DFT results

formula, symmetry, case, functional, remark, result, experiment
NbTaV4Ti2Si8, Amm2, -, PET-MAD-S 1.6 (machine-learned potential), doubtful: it relaxed to a cell whose proportions differ from the given one's by over 8%, energy of formation -0.35 eV per atom, -
GeSiO4, C2221, "Ga_Ge center, 1 in 4", PBEsol, -, lattice constant a 7.146 Å; lattice constant b 7.168 Å; lattice constant c 6.987 Å; mean distance from the doped site to its 4 nearest neighbours 1.821 Å; change in volume per atom 1.896 %, -
Zr2HfN3, Immm, "(0 1 0)-oriented surface, 9.1 Å film", PBEsol, -, surface energy 1.70 J/m², -
SiGe3N4O2, P1, "neutral Ge vacancy (site 1 of 3), 30-atom cell", HSE06@PBE, doubtful, calculated widest gap near the Fermi level 1.767 eV, -
stishovite (silica), -, -, PBEsol+D3(BJ), -, calculated widest gap near the Fermi level 5.026 eV; calculated gap between filled and empty levels 5.026 eV, "optical gap 8.75 eV (single crystal, 290 K, optical absorption threshold)"
SrCa3Pd4In2, P1, -, PBEsol, -, energy of formation -0.69 eV per atom, -
GaAl3As4, P-43m, -, PBEsol, -, energy of formation -0.40 eV per atom, -
FeLa2ScO6, R-3, -, PBEsol, not the ground state; doubtful, largest spin moment on one atom 3.759 μB, -
Pd2Pt2Te7S, Cm, close pair, PBEsol, -, shortest distance between the two S atoms 3.186 Å, -
tetragonal rutile vanadium dioxide, -, "(0 0 1)-oriented surface, 4.2 Å film", PBE, -, density of states within about 0.2 eV of the Fermi level 0.340 states/eV per atom; spin polarisation near the Fermi level 99.00 %; largest spin moment on one atom 0.774 μB, -
IGZO, R3m, "neutral v_In center, 28-atom cell, from the pure elements", MACE-MPA-0+D3(BJ) (machine-learned potential), -, defect formation energy 8.25 eV, -
Sc2YInAl2N6, P1, -, PBEsol, -, mean electron mass 0.47 electron masses, -
NbTaPdS6, Cm, "nanosheet, 2 layers", PBE, -, work function 5.61 eV, -
AlGa2BAs4, P3m1, -, PBEsol, -, lattice constant a 3.833 Å; lattice constant c 12.81 Å; density 4.857 g/cm³; mean distance to the nearest neighbour 2.308 Å; shortest distance between two atoms 2.090 Å, -
molybdenum phosphide, P3m1, "neutral v_Mo center, 36-atom cell, P-rich", SevenNet-l3i5 (machine-learned potential), -, defect formation energy -0.33 eV, -
Cu2Pt, I4/mmm, "(0 0 1)-oriented surface, 9.8 Å film", LDA, doubtful: it includes the strain energy of another functional's geometry, surface energy 2.12 J/m², -